{"formula": "BaSrZnAs2", "sg": "Cmc2_1", "case": "neutral Sr on the Ba site, 30-atom supercell, referenced to the pure elements", "xc": "DFT-PBEsol", "defect formation energy [eV]": 0.1}
{"formula": "FeTeSe", "sg": "P2/m", "case": "neutral He interstitial, 24-atom cell, from the pure elements", "xc": "DFT-HSE06", "remark": "doubtful: it includes the strain energy of another functional's geometry", "defect formation energy [eV]": 2.0}
{"formula": "Sc2MoO6", "sg": "P4_2/mnm", "xc": "DD-r²SCANH", "theoretical widest gap near the Fermi level [eV]": 3.470, "theoretical gap between filled and empty levels [eV]": 3.470}
{"formula": "CoAu2Ga2", "sg": "P3m1", "xc": "HISS", "density of states within about 0.4 eV of the Fermi level [states/eV per atom]": 0.228, "spin polarisation near the Fermi level [%]": -6.18, "largest spin moment on one atom [μB]": 1.986}
{"formula": "Ti5In4Al", "sg": "P4/mmm", "case": "(101)-oriented surface, 8.7 Å thin film", "xc": "DFT-HSE06", "remark": "doubtful: it includes the strain energy of another functional's geometry", "surface energy [J/m²]": 1.7}
{"formula": "PdNiZn5", "sg": "P4/mmm", "case": "Au-on-Zn substitution (14-fold site), 1 of 20 replaced", "xc": "DFT (LDA)", "density of states within about 0.4 eV of the Fermi level [states/eV per atom]": 0.356}
{"formula": "Ru3PtAl4", "sg": "R-3m", "case": "(11-20) surface, 10.5 Å film", "xc": "DFT-PBEsol", "work function [eV]": 4.8}
{"formula": "Nb2Co5Ir", "sg": "I4/mmm", "xc": "PET-OMat-S (machine-learned potential)", "volume [Å³ per atom]": 13}
{"formula": "A15 Nb3Te", "case": "N-on-Te substitution, 1 of 8 replaced", "xc": "rev-vdW-DF2", "remark": "doubtful: it includes the strain energy of another functional's geometry", "substitution energy [eV]": 1.7}
{"formula": "Rh3Mg2In", "sg": "P4/mmm", "xc": "HSEsol", "theoretical band gap [eV]": 0.0}
{"formula": "Ta3Nb3B8", "sg": "P-1", "xc": "DFT-PBEsol", "density of states within about 0.4 eV of the Fermi level [states/eV per atom]": 0.284, "energy of mixing from Ta3B4 and Nb3B4 in the Immm structure [meV/atom]": -3.008}
{"formula": "HfTaB4", "sg": "P6/mmm", "case": "neutral vacancy on the Ta sublattice, periodic cell with 54 atoms", "xc": "DFT-HSE06", "density of states within about 0.4 eV of the Fermi level [states/eV per atom]": 0.152}
{"formula": "YAlC", "sg": "Cmcm", "case": "(110)-oriented surface, 16.2 Å thin film", "xc": "DFT-HSE06", "theoretical band gap [eV]": 0.0}
{"formula": "ScPdNi4", "sg": "F-43m", "xc": "PET-OMat-S (machine-learned potential)", "energy of formation [eV per atom]": -0.4}
{"formula": "MnS2", "sg": "R-3m", "experiment": "MnS2 (Pa-3): band gap = 2.0 eV (approximate value quoted from Zhou et al.)", "xc": "DFT (LDA)", "theoretical band gap [eV]": 0.0}
{"formula": "Fe3Co2", "sg": "P4/mmm", "xc": "PBEsol+DMFT", "largest lasting moment of a d shell in the paramagnet [μB]": 2.393, "largest instantaneous moment of a d shell [μB]": 2.670}
{"formula": "Nb2Ni", "sg": "C2/m", "xc": "DFT-r2SCAN", "lattice constant a [Å]": 4.190, "lattice constant b [Å]": 3.557, "lattice constant c [Å]": 6.539, "density [g/cm³]": 8.797, "mean distance to the nearest neighbour [Å]": 2.610, "mean distance from Ni to its 12 nearest neighbours [Å]": 2.731}
{"formula": "MoRh3Zn2", "sg": "P4/mmm", "case": "(101) surface, 5.4 Å film", "xc": "DFT-HSE06", "work function [eV]": 4.1}
{"formula": "PdAu2Al6", "sg": "Immm", "case": "(100)-oriented surface, 4.2 Å thin film", "xc": "SG4", "remark": "doubtful: it includes the strain energy of another functional's geometry", "surface energy [J/m²]": 1.4}
{"formula": "Mo4N3", "sg": "Imm2", "xc": "DFT-r2SCAN", "energy of formation [eV per atom]": -0.5}
{"formula": "Sr2SnO2S2", "sg": "C2/m", "case": "(010)-oriented surface, 3.8 Å thin film", "xc": "DFT-r2SCAN", "theoretical band gap [eV]": 3.5}
{"formula": "Ta7NbN4", "sg": "P3m1", "case": "neutral vacancy on the Ta sublattice (site 6 of 7), periodic cell with 48 atoms", "xc": "DFT-r2SCAN", "density of states within about 0.4 eV of the Fermi level [states/eV per atom]": 0.413}
{"formula": "Hf2CSb", "sg": "P6_3/mmc", "case": "neutral Hf on the Sb site, 32-atom supercell, referenced to the pure elements", "xc": "MS0", "remark": "doubtful: it includes the strain energy of another functional's geometry", "defect formation energy [eV]": 2.3}
{"formula": "Y4SiSeS2", "sg": "P2/m", "case": "neutral vacancy on the Se sublattice, 32-atom supercell, referenced to the pure elements", "xc": "DFT-HSE06", "remark": "doubtful: it includes the strain energy of another functional's geometry", "defect formation energy [eV]": 4.4}